First-principles data

orthorhombic Ni7FeB4 (space group Cmm2, #35) ([001], [010] shear strain component = +3%) was studied in r²SCAN, where its density of states within about 0.4 eV of the Fermi level equals 0.625 states/eV per atom, its spin polarisation near the Fermi level equals -17.67 % and its largest spin moment on one atom equals 2.425 μB. monoclinic Ge3Si (space group P21/m, #11) ((001) in-plane biaxial strain of +2%, no out-of-plane cell relaxation) was studied in Tersoff (force field), where its energy relative to the unstrained cell equals 10.48 meV/atom and its mean in-plane stress, positive in tension equals 3.675 GPa. tetragonal Co2LaGe2 (space group I4/mmm, #139) was studied in r²SCAN, where its density of states within about 0.2 eV of the Fermi level equals 0.703 states/eV per atom. Within LDA, rhombohedral InFe6Si (space group R-3m, #166) is found to have a net magnetic moment of 1.5 μB/atom. Within PBEsol, hexagonal InCo2 (space group P63/mmc, #194) is found to have a formation energy of 0.3 eV/atom. C14H24Ge2 (space group C2/m) (at 2 GPa) was studied in PET-MAD-S 1.6+D3(BJ) (machine-learned potential), where its volume equals 9 Å³/atom. orthorhombic Ag3Mo4 (space group Fmmm, #69) was studied in EAM (force field) (remark: doubtful: it relaxed to a cell whose proportions differ from the given one's by over 8%), where its bulk modulus equals 166 GPa. Within LDA, trigonal NiCoAl3 (space group P3m1, #156) (constrained to the Al3NiPt lattice) is found to have a density of states within about 0.2 eV of the Fermi level of 0.597 states/eV per atom. monoclinic Mn2Pd3Co4 (space group C2/m, #12) was studied in PBEsol (remark: without LO-TO splitting), where its highest zone-center phonon frequency equals 259 cm-1. monoclinic Al2Ba3GeSi (space group C2/m, #12) was studied in PBEsol, where its computed band gap equals 0.0 eV. tetragonal Al5Pt2Ir3 (space group P4/mmm, #123) (biaxially strained by -1% in the (001) plane) was studied in HSE06, where its density of states within about 0.2 eV of the Fermi level equals 0.176 states/eV per atom. Within PBEsol, NaSbSe2 (space group C2/c) (on the lattice of NaSbS2) is found to have a bulk modulus of 39 GPa. Within optB88-vdW, tetragonal AlIrO4 (space group I41md, #109) is found to have a density of states within about 0.4 eV of the Fermi level of 0.324 states/eV per atom. Within HSE06, monoclinic Al3Ga3ScN7 (space group Cm, #8) (-3% strain applied along the [010] axis) is found to have a computed smallest direct gap of 4.037 eV. In the lab, WO3 (P21/c) shows a volume of 13.24 Å³/atom (diffraction). Within LDA, cubic WO3 (space group Pm-3m, #221) is found to have a volume of 14 Å³/atom. Within r2SCAN+D3(BJ), GeSnS2Te2 (space group P-3m1) is found to have a reflectance at 589 nm of 34.82 %, a refractive index at 589 nm of 2.997, an extinction coefficient at 589 nm of 1.555, a refractive index at 193 nm of 1.336 and an extinction coefficient at 193 nm of 2.278.